Within r2SCAN meta-GGA, cubic BN (+1.5% uniaxial strain along [111]) is found to have an elastic strain energy of 3.821 meV per atom and an applied uniaxial stress (σ > 0 for tension) of 14.29 GPa. Within DFT (PBE), Fe2CuNi5 (Pmmm) (+1% biaxial strain in the (001) plane) is found to have a cell volume per atom of 11.4 Å^3/atom. Within MEAM (force field), zinc-blende SiC (-0.5% uniaxial strain along [001]) (remark: without LO-TO splitting) is found to have a highest phonon wavenumber at q = 0 (without LO–TO splitting) of 1144 1/cm. In experiments on unstrained SiC (3C (zinc blende), F-43m), the highest zone-centre phonon is 797.5 cm⁻¹ (292 K, FTIR reflectance). Within GLLB-SC, ZrSi2O6 (C2) (-1% uniaxial strain along [100]) is found to have an electron effective mass of 0.62 m_0. TiCrSb2 (P-3m1) was studied in r2SCAN meta-GGA (remark: doubtful), where its DOS within ~0.2 eV of EF equals 0.366 states/eV per atom, its ⟨vF⟩ equals 2.806 10⁵ m/s, its spin polarization near the Fermi level equals -20.37 % and its largest on-site spin moment equals 2.692 Bohr magnetons. CaH12O6I2 (P321) (on the lattice of CaH12O6Br2) was studied in LAK (remark: doubtful), where its hole conductivity effective mass (directional harmonic mean) equals 0.805 m_0. Within r²SCAN+D3(BJ)-ATM, ordered In1.5Al0.5O3 (Cm) is found to have an electron effective mass of 0.23 m_0. W3C (Pnma) was studied in r2SCAN meta-GGA, where its cell volume per atom equals 13.1 Å^3/atom.